* LaPt₂Al₃ [Cmcm]: r²SCAN formation energy -1.03 eV/atom
* cobalt phosphoselenide [Pmn2₁]: r2SCAN+rVV10 density 6.35 g/cm³, cohesive energy 4.23 eV/atom, states at Fermi level 0.023 per eV per atom [measured: CoPSe (pyrite-type derivative, Pa-3): density 6.29 g/cm³ (298 K, high-pressure modification, X-ray density)]
* cubic scandium mononitride, spin-unpolarized: r²SCAN volume 11.4 Å³/atom [measured: ScN (Fm-3m): volume 11.39 Å³/atom (diffraction)]
* HgAl₂O₄ [C2/m]: r²SCAN formation energy -2.48 eV/atom
* SrHg₂InTe₄ [P222]: r²SCAN magnetic moment 0.00 μB/atom
* ScAsO₄·H₂O [C2/c]: r2SCAN+rVV10 density 3.35 g/cm³, energy above competing phases 33 meV/atom, cohesive energy 4.92 eV/atom
* FePbAs [P4/nmm]: r2SCAN+rVV10 volume 21.2 Å³/atom
* LiGaS2 [Pna21]: r2SCANh magnetic moment 0.00 μB/atom
* Mn₃Ti₃O₈ [P4₃2₁2]: r2SCAN+U volume 11.6 Å³/atom
* EuIrSi3 [I4mm]: GGA-PBE volume 17.8 Å³/atom
* La₂Ni₂I [R3̄m]: r²SCAN calculated band gap 0.00 eV
* CsTl₃(CO₃)Cl₂ [Pm]: r2SCAN+rVV10 volume 24.2 Å³/atom
* Li₃Mg₃Cu [R3m]: r²SCAN density 2.05 g/cm³, cohesive energy 1.99 eV/atom, states at Fermi level 0.386 per eV per atom
* gadolinium orthogallate [Pnma]: r²SCAN largest atomic moment 6.86 μB, magnetisation 0.00 T, lead of parallel spins over the best other order -2 meV per magnetic atom
* CaFeMo₂O₈ [Immm]: r2SCAN+U volume 20.2 Å³/atom
* Na₂AgF₄ [P2₁/c]: r²SCAN formation energy -2.27 eV/atom
* PaBeGa [P6₃/mmc]: r²SCAN formation energy -0.23 eV/atom
* Rb₂CdF₄ [I4/mmm]: r2SCAN+rVV10 bulk modulus 47 GPa
* Ba₃Ho₄O₉ [R32], gap: HSE06, wavelength: 589, thickness: 500: GGA-PBEsol (remark: 4f levels left out) calculated Kane energy of the transition across the least direct gap 0.96 eV
* CsFe₂As₂ [I4/mmm]: GGA-PBE largest atomic moment 2.15 μB, magnetisation 0.00 T, size of the spin polarisation at Fermi level 0.0 %, lead of parallel spins over the best other order -59 meV per magnetic atom
* NaRhGe [P4/nmm]: r²SCAN magnetic moment 0.00 μB/atom
* YZr₂CuGa₂ [Cmcm]: r²SCAN formation energy -0.52 eV/atom
* germanium diarsenide [Pbam]: r2SCAN+rVV10 magnetic moment 0.00 μB/atom
* barium monoferrite [Cmc2₁], double counting: following, kelvin: 600: PBEsol+DMFT at 600 K magnetic ions' share of the states at the poorer edge of the gap by DMFT, taken as 0 if there is no gap or a wide band sets it 44 %